DFT results

compound; symmetry; case; method; remark; result; experiment
a-InGaZnO4 at a low density of 4.75 g/cm³; -; "In atom (bonded to 6 O; to 5 O without the defect; 2.57 Å from the defect) at interstitial H (charge +1; as a hydroxyl; nearest metals In at 2.6 Å, In at 2.6 Å, Ga at 2.8 Å, Zn at 3.4 Å and In at 3.5 Å)"; r²SCAN; "such values missed their lab check, which had only other elements; a learned potential made the glass"; "¹¹⁵In quadrupolar coupling constant C_Q 146 MHz; electric field gradient asymmetry parameter 0.15"; -
Ti(NH3)F2* → Ti(NH2)(HF)F* on N/Ti-terminated TiN(100); -; -; RPBE//rev-vdW-DF2; "probably too high; only an estimate, as no saddle converged"; reaction barrier measured from the adsorbed reactant 2.34 eV; -
hexagonal niobium ruthenium boride Nb7Ru6B8; P6/m; -; r²SCAN; -; "length of lattice vector a 9.541 Å; unit-cell parameter c 3.116 Å"; -
aqueous Si-F hydrolysis on post-halogen-etch Si (Si(SiH3)3-F cluster) with H3O⁺ as the acid; -; direct reaction in 1 M etchant without forming an adduct, 3 extra explicit solvent waters; ωB97M-V/C-PCM//B3LYP-D4; "this method missed its lab check; a structure keeps a stray imaginary mode; rough, as its top isn't a saddle; probably too high, as the hydronium must stay beside the bond"; "effective activation Gibbs energy at 25 °C (maximum rise above the lowest preceding minimum, reactants included) 106.8 kJ/mol; log10 k (Eyring, per bond, k in s⁻¹, 25 °C, 1 M etchant) -5.9"; -
(110)-oriented germanium in which every top surface atom carries one H atom; -; etch step (*Ge)(*GeH)2GeH + HBr(g) → (*Ge)(*GeH)2GeBr + H2(g) (HBr replacing H), periodic slab with a lateral area of 1.36 nm²; RPBE//r2SCAN+rVV10; r2SCAN+rVV10 missed its lab check on barriers; "activation barrier relative to the adsorbed reactants 1.13 eV; transition-state energy relative to the separated reactants 1.19 eV; Ea,rev (from adsorbed products) 0.98 eV"; -
β-Si3N4(0001) termination carrying 6.0 NH2 + 6.0 NH per nm²; -; "surface Si atom (bonded to 3 N, and to O of the adsorbate; 1.4 Å below the adsorbate-free surface's top heavy atom) beside reacted butanal (turned into C4H10NO (with NH2 from the slab, on Si)), adsorbed at an areal density of 0.67/nm²"; HSE06 ΔSCF on r2SCAN+rVV10 geometries; "its lab check passed, but had no case like this; other products may be lower"; "Si 2p3/2 core-electron binding energy (CEBE) from the adsorbate-free substrate's vacuum level on a scale anchored to one measured line 105.08 eV; silicon 2p3/2 core-electron binding energy shift (ΔCEBE) from the same level in the substrate 0.40 eV"; -
α-cristobalite SiO2(101) with 4.9 single silanols per nm²; -; "C atom (in C6H17N2OZr; bonded to 3 H and N; C-N 1.45 Å) of the adsorbed product of the step O-Zr(NEtMe)3* + H2O → O-Zr(NEtMe)2(OH)* + HNEtMe (earlier: Zr(NEtMe)4 binds at O-H and loses NEtMe as HNEtMe), coverage 0.61 per nm²"; r2SCAN ΔSCF on r2SCAN+rVV10 geometries; "its lab check passed, but had no case like this; the product may have lower forms"; C 1s core-electron binding energy (CEBE) from the adsorbate-free substrate's vacuum level on a scale anchored to one measured line 291.13 eV; -
gas-phase reaction Al(NMe2)2(OH) → Al(NMe2)2 + OH; -; -; a collision-limit estimate on r2SCAN-D4//PBE0-D3(BJ); not checked against measurements; "log10 k∞ (s⁻¹), upper bound, 200 °C -39.2; log10 k∞ (s⁻¹), upper bound, 300 °C -29.2; log10 k∞ (s⁻¹), upper bound, 400 °C -22.3"; -
amorphous SiO2 film with TaN(001) top and bottom electrodes and 4.0 × 10¹⁴ cm⁻² of extra oxygen; -; "O atom (bonded to 2 Si at 1.61 to 1.63 Å with an angle of 146°; 5.3 Å into the amorphous SiO2 from the electrode's outer plane) in a stack"; r²SCAN; one small model of the interface; "Bader charge on O in the ground state -1.68 e; increase in electron population on the core-hole atom from states within about 1 eV of the Fermi energy 0.00"; -
gaseous HfMeF; -; name: fluoro(methyl)hafnium; binary-encounter-Bethe (BEB) theory on Hartree-Fock orbitals with an ωB97M-V threshold; "not checked against measurements; Hartree-Fock's electronic state may differ from DFT's; the spin-orbit correction may lower a closed shell slightly too much"; "σ_ion (total, electron impact, 8 eV) 0.335 Å²; σ_ion (total, electron impact, 10 eV) 1.17 Å²; σ_ion (total, electron impact, 12 eV) 1.92 Å²; σ_ion (total, electron impact, 15 eV) 2.96 Å²; σ_ion (total, electron impact, 20 eV) 4.79 Å²; σ_ion (total, electron impact, 30 eV) 7.14 Å²"; -
O vacancy decorated with 2 H atoms near the amorphous HfO2/amorphous InGa3Zn2O8 interface; -; 6.3 angstroms inside the InGa3Zn2O8 (amorphous) from interface 1; HSE; "one site in one model; the passivant doesn't stay bonded at the defect; the defect moves or rebonds away from this site"; net spin magnetic moment in charge state +4 0.00 μB; -
SiF2⁻ formation by gas-phase elimination of atomic I from SiF2I⁻; -; -; ωB97M-V//ωB97X-D3(BJ); not checked against measurements; E_diss at 0 K 3.73 eV; -
bare W(110) surface; -; "reaction [C6H5N3]* + Mo(CO)6 → [C6H5N3]Mo(CO)5* + CO at a full inhibitor layer of benzotriazole (bound by benzotriazole → C6H5N3*; 2.0 per nm²), surface cell area 1.48 nm², p = 10 Pa"; transition-state theory on r2SCAN+rVV10; "not checked against measurements; with estimated vibrations"; "log10 of the pre-exponential factor for the reaction from the adsorbed state in s⁻¹ at 250 °C 13.1; base-10 logarithm of the unimolecular rate constant from the adsorbed state in s⁻¹ at 250 °C 0.3"; -
slab model of the cubic HfO2 (110) surface (Fm-3m, free-standing, 8 cation layers); -; adsorbate density 2 H2O/36 Å² on each face; r2SCAN+rVV10; "not checked against measurements; the film left that phase as it relaxed, and what it became depends on the search"; "surface excess stress per side of the slab, parallel to the 5.04 Å cell axis (negative if compressive) -2.61 N/m; excess in-plane normal force per unit width per face perpendicular to the 5.04 Å cell edge (positive in tension) -4.02 N/m; magnitude of the excess stress σxy per face (x along the 5.04 Å cell edge) 0.04 N/m"; -
surface reaction AlHCl_ads → AlCl_ads + H_ads on Al3Sc(111), Al/Sc termination; -; -; RPBE//rev-vdW-DF2; this method puts whole depositions too far uphill; reaction energy at infinite separation of the adsorbed species -0.21 eV; -
tetragonal sodium zinc antimonide NaZnSb; P4/nmm; -; r²SCAN; -; "length of lattice vector a 4.422 Å; unit-cell parameter c 7.442 Å"; a = 4.442 Å